Simulation summary

According to DFT-HSE06, monoclinic NaBa4B10O18BrF2 in No. 14 has a calculated direct gap Eg^dir of 6.28 eV and a calculated E_gap with SO coupling of 6.24 eV.
At the DFT-r2SCAN level, HfV5Mo6 in Immm shows a bare Drude plasma energy of 6.53 eV, a lowest principal unscreened plasma frequency of 5.62 eV, a lowest plasmon energy of 11.25 eV, a negative of the ratio of the real to the imaginary part of the permittivity at 633 nm of 0.04, a total solar absorptance of an opaque surface of 32 % and a luminous transmittance of a 10 nm thick film of 15 %.
At the r²SCAN+U shifted to the HSE06 gap level, monoclinic Fe2OF3 in No. 8 shows a static refractive index n(0) of 1.86, a high-frequency dielectric constant of 3.47, an optical constant n at 589 nm of 1.88, a Δn (long-wavelength limit) of 0.295, a Δn(589 nm) of 0.384 and a direct absorption onset at α = 1 μm⁻¹ of 1.62 eV.
According to DFT-r2SCAN, monoclinic MnFe2AlC in No. 12 has a rigidity modulus of 97.8 GPa, a modulus of elasticity in tension of 240 GPa, a Poisson ratio of 0.23, a crystallographic density Dx of 5.92 g/cm³, a K of 146 GPa and a universal anisotropy of 0.36.
At the r²SCAN+U level, monoclinic FeP2O7 in No. 9 shows a formation energy from the elements of -2.02 eV/atom.
According to r²SCAN+rVV10, hexagonal Ba2CuAgP2 in No. 187 has a real permittivity ε′ at 633 nm of 17 and an imaginary dielectric function ε2(633 nm) of 12.
According to DFT-r2SCAN, SrPd2Ga5 in Immm has a nearest-neighbour bond length d(Pd–Ga) of 2.41 Å and a nearest-neighbour bond length d(Sr–Pd) of 3.35 Å.
At the DFT-r2SCAN level, hexagonal Zr3Ti2Au3 in No. 193 shows an occupation n_4d per Zr atom of 3.1, a centroid of the occupied Zr 4d PDOS (EF = 0) of -1.90 eV, an occupation n_3d per Ti atom of 3.0, a centroid of the occupied Ti 3d PDOS (EF = 0) of -1.34 eV, an occupation n_5d per Au atom of 9.4 and a centroid of the occupied Au 5d PDOS (EF = 0) of -5.56 eV.
According to r²SCAN+U shifted to the HSE06 gap, monoclinic Bi2NiZrO6 in No. 14 has a direct absorption onset at α = 1 μm⁻¹ of 3.90 eV, a calculated absorption onset relative to the band gap of 0.05 eV, a direct absorption onset at α = 10 μm⁻¹ of 4.29 eV, an optical absorption coefficient for vertical transitions at a wavelength of 589 nm of 0.00 per μm and a theoretical maximum power conversion efficiency of a 0.5 μm thick solar cell from direct absorption of 0.1 %.
According to DFT-r2SCAN, rhombohedral Nb3AsP6O24 in No. 146 has a rigidity modulus of 33.3 GPa, a modulus of elasticity in tension of 82.5 GPa, a Poisson ratio of 0.24, a crystallographic density Dx of 3.17 g/cm³, a K of 52.0 GPa and a universal anisotropy of 0.73.
According to DFT-HSE06, monoclinic Na3In2GaO6 in No. 12 has a calculated direct gap Eg^dir of 3.99 eV and a calculated E_gap with SO coupling of 3.90 eV.
According to DFT-HSE06, K2MnI2Cl2 in C2/m has a calculated direct gap Eg^dir of 4.67 eV and a calculated E_gap with SO coupling of 4.40 eV.
Measurements on PdS2 (Pbca) find a band gap of 0.7 eV. At the DFT-HSE06 level, monoclinic PdS2 in No. 14 shows a calculated electronic band gap of 1.49 eV.
According to DFT-r2SCAN, ZrPdZn2 in Cmcm has a magnitude of the Pd quadrupole coupling constant of 101 MHz, a highest zero-field quadrupole resonance frequency of the Pd nuclei of 28.2 MHz, a principal EFG component Vzz at the Zn site of 2.43 ×10²¹ V/m², a quadrupole asymmetry parameter for zinc of 0.57, a magnitude of the Zn quadrupole coupling constant of 7.16 MHz and a highest zero-field quadrupole resonance frequency of the Zn nuclei of 2.04 MHz.
According to DFT-r2SCAN, tetragonal Mg8PdIn2 in No. 139 has a reflectance (λ = 450 nm) of 80 %, a reflectance (λ = 550 nm) of 78 %, a reflectance (λ = 633 nm) of 78 % and a reflectance (λ = 650 nm) of 78 %.
At the r²SCAN shifted to the HSE06 gap + SOC level, triclinic NaBi2Cl7 in No. 2 shows a static refractive index n(0) of 2.09, a high-frequency dielectric constant of 4.36, an optical constant n at 589 nm of 2.20, a Δn (long-wavelength limit) of 0.031, a Δn(589 nm) of 0.039 and an Abbe number Vd of 13.
At the DFT-r2SCAN level, rhombohedral NiIrTe6 in No. 148 shows an occupation n_3d per Ni atom of 8.8, a centroid of the occupied Ni 3d PDOS (EF = 0) of -2.61 eV, an occupation n_5d per Ir atom of 8.0, a centroid of the occupied Ir 5d PDOS (EF = 0) of -3.32 eV, an occupation n_5s per Te atom of 1.9 and a centroid of the occupied Te 5s PDOS (EF = 0) of -11.71 eV.
At the DFT-r2SCAN level, SrRhPdGe2 in I-4m2 shows an occupation n_4p per Ge atom of 3.0 and a centroid of the occupied Ge 4p PDOS (EF = 0) of -3.35 eV.
According to r²SCAN+rVV10, monoclinic MnPd2Te6 in No. 12 has a formation energy from the elements of -0.32 eV/atom.
According to DFT-r2SCAN, orthorhombic LaNi2Ge in No. 51 has a 400–700 nm absorption cross section per volume of a sphere in water in the small-particle limit of 20 μm²/μm³ and a 700–1350 nm absorption cross section per volume of a sphere in water in the small-particle limit of 5.9 μm²/μm³.
According to DFT-r2SCAN, orthorhombic ordered Ag2Te0.5S0.5 in No. 74 has an average Bader volume of Ag of 20.7 Å³, an average Bader volume of Te of 29.9 Å³ and an average Bader volume of S of 20.5 Å³.
According to DFT-r2SCAN, tetragonal LaPdZnGe2 in No. 119 has a volume of 19.3 A^3/atom.
According to DFT-r2SCAN, tetragonal LaMgCuSn2 in No. 119 has a formation energy from the elements of -0.46 eV/atom.
At the DFT-r2SCAN level, monoclinic Mg2AlSi in No. 11 shows a reflectance (λ = 450 nm) of 67 %, a reflectance (λ = 550 nm) of 65 %, a reflectance (λ = 633 nm) of 62 % and a reflectance (λ = 650 nm) of 61 %.
At the DFT-r2SCAN level, orthorhombic PdAsS in No. 31 shows a ħω_p of 3.99 eV, a Fermi-surface rms average of vF of 4.39 ×10⁵ m/s, a ρ·λ of 15.3 ×10⁻¹⁶ Ω m², a min. plasma freq. of 3.68 eV, a largest principal value of ωp of 4.40 eV and a ρ0λ along the best axis of 12.6 ×10⁻¹⁶ Ω m².
According to DFT-r2SCAN, monoclinic Sc2Cr4Zn3C3 in No. 15 has a magnetic moment of 0.00 μB/atom.
At the DFT-r2SCAN level, orthorhombic Ca5Mg in No. 65 shows a worst-axis ρ0λ of 19.3 ×10⁻¹⁶ Ω m².
At the r²SCAN+rVV10 level, monoclinic Cs3Y2BiSe6 in No. 12 shows an occupation n_4p per Se atom of 4.9 and a normalized first moment of the occupied Se 4p projected density of states about the VBM of -1.41 eV.
At the DFT-r2SCAN level, monoclinic Y3Cu2Al4 in No. 12 shows a CIELAB lightness L* of 74, an a* of 5, a CIE 1976 b* coordinate of 7 and a colour coordinate C* (CIELAB) of 9.
At the DFT-r2SCAN level, orthorhombic Na3VO2S2 in No. 61 shows an average Na Bader charge of 0.88 e, an average V Bader charge of 1.97 e, an average O Bader charge of -1.12 e and an average S Bader charge of -1.18 e.
According to DFT-r2SCAN, monoclinic CsLiSi2O5 in No. 4 has a formation energy from the elements of -2.80 eV/atom.
At the DFT-HSE06 level, trigonal SrInIrO6 in No. 163 shows a calculated electronic band gap of 0.63 eV.